DFT results

r²SCAN predicts that pre-perovskite lead titanate (-1.2% uniaxial strain along [001]) has a lattice constant a of 12.54 Å, a lattice constant c of 3.744 Å, a density of 6.839 g/cm³, a mean distance to the nearest neighbour of 1.917 Å, a shortest distance from Pb to its first shell of neighbours of 2.239 Å and a longest distance from Pb to its first shell of neighbours of 2.585 Å. As measured, unstrained PbTiO3 (I4/m) has a = 12.385, c = 3.82 Å (293 K, synchrotron powder diffraction). As measured, unstrained PbTiO3 (macedonite, tetragonal, P4mm) has a density of 7.82 g/cm³ (natural mineral).
PBE+U gives In₂NiFeF₇ (indium nickel iron fluoride) (Imm2) an energy of formation of -2.3 eV/atom.